Calculated properties

Task: estimate the r²SCAN result for Cu1 In1 Mg2 Se4 (space group No. 121) (lattice fixed to that of Mg2CuGaSe4).
Answer: mean NN distance 2.446 angstrom and mean bond length between the In site and its 4 nearest neighbours 2.574 angstrom

Q: What does HSE06+D3(BJ) give for TaMoS3Te (space group P3m1) (-1% biaxial strain in the (0001) plane)?
A: The net magnetization is 0.16 μ_B/atom.

Q: What does HSE06 give for rhombohedral Ca3SiO5 (space group No. 160) ((10-10) plane strained biaxially by -3.6%, remaining dimensions unchanged)?
A: The calculated min. direct gap is 4.893 eV.

Q: What does PET-OMat-S+D3(BJ) (machine-learned potential) give for Cd1 Mg1 S1 Se1 (space group No. 7)?
A: The polycrystalline shear wave velocity is 1.888 km s⁻¹ and the θD from elastic constants is 217.9 K.

Q: What does PET-OMAD-S (machine-learned potential) give for AuSb2 (space group Pnnm) (remark: without LO-TO splitting)?
A: The ω_max(Γ) is 165 cm⁻¹.

Q: What does r²SCAN give for wurtzite MgO (space group No. 186)?
A: The average κL at 300 K is 111.2 W m⁻¹ K⁻¹, the lattice thermal conductivity perpendicular to the c axis at 300 K is 101.4 W m⁻¹ K⁻¹, the c-axis phonon thermal conductivity κph at T = 300 K is 130.6 W m⁻¹ K⁻¹ and the directionally averaged lattice thermal conductivity at 300 K without isotope scattering is 123.6 W m⁻¹ K⁻¹.
As measured, MgO (Fm-3m) has a thermal conductivity of 37.7 W/(m K) (298 K) and a thermal conductivity of 60 W/(m K) (295 K).

Task: estimate the r²SCAN result for Ag1 N1 Ti2 Zr1 (space group No. 123) (uniaxial strain ∥ [110]: +1%).
Answer: lattice parameter along the a axis 4.167 angstrom, unit-cell edge length c 4.444 angstrom, mass density 6.648 g/cm3, mean NN distance 2.280 angstrom, shortest Ag–X distance (X in the first shell) 2.927 angstrom and longest Ag–X distance (X = first-shell neighbor) 3.046 angstrom

Q: What does HSE06 give for C1 Mo2 Zr1 (space group No. 194)?
A: The lowest optical phonon frequency at Γ (imaginary shown as negative) is -41.96 cm⁻¹.

Q: What does PET-OMAD-S (machine-learned potential) give for Hf1 Nb1 Zn2 (space group No. 225) (remark: without LO-TO splitting)?
A: The ω_max(Γ) is 194 cm⁻¹.

Q: What does GGA-PBEsol give for MgPbGeO4 (space group Pmc21) (remark: without LO-TO splitting)?
A: The ω_max(Γ) is 530 cm⁻¹.

Q: What does r²SCAN give for Al3 Ga1 N2 P2 (space group No. 156) (+3% isotropic strain within the (0001) plane)?
A: The lowest optical phonon frequency at Γ (imaginary shown as negative) is 89.13 cm⁻¹.

Q: What does GGA-PBEsol give for Ni2 Ta1 W3 (space group No. 42)?
A: The mean atomic volume is 14.2 Å³/atom.

Q: What does r²SCAN give for TaCuGe2 (space group P4/nmm)?
A: The E_f is -0.16 eV per atom.

Q: What does GGA-PBEsol give for Zn3PtSn8 (space group Pm-3m) (remark: without LO-TO splitting)?
A: The ω_max(Γ) is 152 cm⁻¹.

Q: What does PET-OMAD-S (machine-learned potential) give for Ga2 La1 Zr2 (space group No. 69)?
A: The mean atomic volume is 22.7 Å³/atom.

Task: estimate the HSE06+D3 result for C1 O2 (space group No. 136) (at 2 GPa).
Answer: lattice parameter along the a axis 4.091 angstrom, unit-cell edge length c 4.612 angstrom, mass density 1.894 g/cm3, mean NN distance 1.161 angstrom, shortest O–X distance (X in the first shell) 1.161 angstrom and longest O–X distance (X = first-shell neighbor) 1.161 angstrom
In experiments on C1 O2 (cubic, Pa-3) at ambient pressure, the density is 1.56 g/cm³ (194 K).